{"formula": "Sb2Se2Te", "sg": "R3m", "case": "+0.5% uniaxial strain along [0001]", "xc": "r²SCAN+D3(BJ)", "calculated electronic band gap [eV]": 0.55}
{"formula": "barium trisulfide", "sg": "P-421m", "measured": "BaS3 (P-421m): band gap 2.51 eV (nanostructure, diffuse reflectance)", "xc": "PBE0", "calculated electronic band gap [eV]": 3.17}
{"formula": "Ag2AsGaO4", "sg": "P-3m1", "case": "on the lattice of Ag2InGaO4", "xc": "DFT-HSE06", "calculated electronic band gap [eV]": 1.23}
{"formula": "CaC2N2S2", "sg": "C2/c", "xc": "DFT-HSE06", "calculated electronic band gap [eV]": 4.63}
{"formula": "CaCuIn2", "sg": "Cmcm", "case": "at 2 GPa", "xc": "DFT-HSE06", "calculated electronic band gap [eV]": 0.00}
{"formula": "Si2S3O", "sg": "C2", "case": "+3% biaxial strain in the (010) plane", "xc": "HSE12s", "calculated electronic band gap [eV]": 4.53}
{"formula": "Lu3C", "sg": "Immm", "xc": "HISS", "calculated electronic band gap [eV]": 0.00}
{"formula": "beta-lithium antimonide", "measured": "band gap 1.25 eV (β)", "xc": "ωB97X", "calculated electronic band gap [eV]": 4.73}
{"formula": "Ga2BP3", "sg": "Cmc21", "case": "+1.5% uniaxial strain along [010]", "xc": "DFT (LDA)", "calculated electronic band gap [eV]": 0.93}
{"formula": "β-tellurium trioxide", "case": "-1.5% biaxial strain in the (11-20) plane", "measured": "unstrained TeO3 (VF3-type rhombohedral (phase I, beta-TeO3), R-3c): band gap 3.25 eV (powder)", "xc": "optB88-vdW", "calculated electronic band gap [eV]": 0.87}
{"formula": "LuBa2PO6", "sg": "Fm-3m", "xc": "DFT (LDA)", "calculated electronic band gap [eV]": 4.36}
{"formula": "Hf2Se4IBr3", "sg": "P1", "xc": "evGW0@r²SCAN", "calculated electronic band gap [eV]": 2.78}
{"formula": "wurtzite indium antimonide", "case": "+5.4% shear strain between [1-100] and [0001]", "measured": "unstrained InSb (sphalerite, F-43m): band gap 0.17 eV (300 K, direct)", "xc": "M06-2X", "remark": "doubtful", "calculated electronic band gap [eV]": 2.60}
{"formula": "BaP3", "sg": "C2/m", "case": "+1% biaxial strain in the (100) plane", "xc": "DFT-PBEsol", "calculated electronic band gap [eV]": 0.37}
{"formula": "CsCl-type MnNi", "case": "+4.5% uniaxial strain along [111], other dimensions held", "measured": "unstrained MnNi (L1_0, P4/mmm): band gap 0 eV (a metal, no gap)", "xc": "r²SCAN+rVV10", "calculated electronic band gap [eV]": 0.00}
{"formula": "NiSrSi3", "sg": "Fmm2", "xc": "TM", "calculated electronic band gap [eV]": 0.00}
{"formula": "Pd9V2Ta", "sg": "P-3m1", "xc": "LAK", "calculated electronic band gap [eV]": 0.00}
{"formula": "MgB2GeN4", "sg": "I-42m", "case": "at 4 GPa", "xc": "M06-2X", "calculated electronic band gap [eV]": 7.34}
{"formula": "Co4CuAgAl2", "sg": "Cmmm", "case": "+4.5% biaxial strain in the (001) plane", "xc": "mBEEF", "calculated electronic band gap [eV]": 0.00}
{"formula": "GaInCdTe2S2", "sg": "P1", "xc": "TASK", "calculated electronic band gap [eV]": 2.23}
{"formula": "ZnRa2F6", "sg": "P-3m1", "xc": "DD-PBE0", "calculated electronic band gap [eV]": 10.16}
{"formula": "LaBa2SbO6", "sg": "C2/m", "case": "on the lattice of Ba2LaBiO6", "xc": "DD-RSH-CAM", "calculated electronic band gap [eV]": 6.64}
{"formula": "ordered Zn2AsI0.5Br0.5", "sg": "I-4", "case": "-1.6% biaxial strain in the (100) plane", "xc": "evGW0@r²SCAN", "calculated electronic band gap [eV]": 2.50}
{"formula": "NaLuO2", "sg": "P63/mmc", "case": "-2% uniaxial strain along [1-100]", "xc": "B1WC", "calculated electronic band gap [eV]": 5.08}